Computed values

Calculations on tetragonal Sr2ZrTiO6 (space group P4/mmm) with GGA-PBEsol yield a bulk modulus B_0 of 174 GPa. Calculations on anatase-type ZrO2 with GGA-PBEsol yield a bulk modulus B_0 of 183 GPa. Measurements on ZrO2 (phase not stated) find a bulk modulus of 212 GPa. With rVV10, we obtain for trigonal Sc2Ge2Se5 (space group P-3m1) a bulk modulus B_0 of 42 GPa. With r²SCAN, we obtain for tetragonal Y2Lu5GaN8 (space group P4/mmm) a bulk modulus B_0 of 181 GPa. With GGA-PBEsol, we obtain for L12 Ni3Pt (space group Pm-3m) a bulk modulus B_0 of 236 GPa. With PET-MAD-S 1.6 (machine-learned potential), we obtain for orthorhombic In5P4As (space group Imm2) a bulk modulus B_0 of 63 GPa. With r²SCAN, we obtain for wurtzite CdTe (space group P6_3mc) a bulk modulus B_0 of 40 GPa. Experimentally, CdTe (F-43m) has a bulk modulus of 42.4 GPa. With PET-OMAD-S (machine-learned potential), we obtain for monoclinic TaWVP3 (space group Cm) a bulk modulus B_0 of 205 GPa.